Simulation summary

formula  space group  functional  result  experiment
MgGa$_2$Se$_4$ (magnesium gallium selenide)  P$\bar{4}$2m, no. 111  HSE06  calculated smallest direct band-gap energy E$_g$,dir 2.31 eV; calculated fundamental gap including spin–orbit effects 2.21 eV  MgGa2Se4 (defect chalcopyrite-like, tetragonal, I-4): band gap = 2.96 eV (powder, 300 K, UV-Vis-NIR diffuse reflectance)
Cs$_2$HgIBr$_3$  P2$_1$/m, no. 11  r²SCAN+rVV10  calculated smallest direct band-gap energy E$_g$,dir 2.64 eV; calculated fundamental gap including spin–orbit effects 2.45 eV  -
Rb4HfO4  P-1  HSE06  calculated smallest direct band-gap energy E$_g$,dir 4.17 eV; calculated fundamental gap including spin–orbit effects 4.09 eV; calculated lowest direct bandgap including spin-orbit interaction 4.17 eV  -
MnOsSb2O6  P21/c  HSE06  calculated smallest direct band-gap energy E$_g$,dir 1.52 eV  -